First-principles data

HSE06@PBE predicts that a (001) slab of BrSW (F-43m, cubic) (5.0 Å thick film) has a conduction band minimum below the vacuum level of 3.58 eV.
PBEsol gives a (100) slab of MgNbO6Ta (P-421m, tetragonal) (7.1 Å thick film) a conduction band minimum below the vacuum level of 5.14 eV.
PBEsol gives ordered Ga0.5Al0.5P (Cm, monoclinic) a mean atomic volume of 20.3 Å^3/atom.
MEAM (force field) gives B19 PtTi a mean atomic volume of 15.8 Å^3/atom. When PtTi (Pm-3m) is measured, the volume is 16.26 Å³/atom (diffraction).
LDA gives a two-dimensional (2D) nanosheet of S7SeSn3Ti (Cm, monoclinic) (1-layer-thick film) (remark: doubtful: it includes the strain energy of another functional's geometry) a formation energy per atom of -0.62 eV/atom.
PBE+D3(BJ) predicts that a two-dimensional (2D) nanosheet of ordered WS0.5Se1.5 (Pmc21, orthorhombic) (1-layer-thick film) (remark: doubtful) has a conduction-band effective mass of 0.48 m0.
EAM (force field) gives Ru (Fm-3m, cubic) a mean atomic volume of 14.3 Å^3/atom. When Ru (P63/mmc) is measured, the volume is 13.55 Å³/atom (diffraction).
PBEsol gives a neutral vacant H site (site 2 of 2) in CdF3H5Mg3 (Amm2, orthorhombic) (pure-element reservoirs, 24-atom supercell) an E_f of 1.13 eV.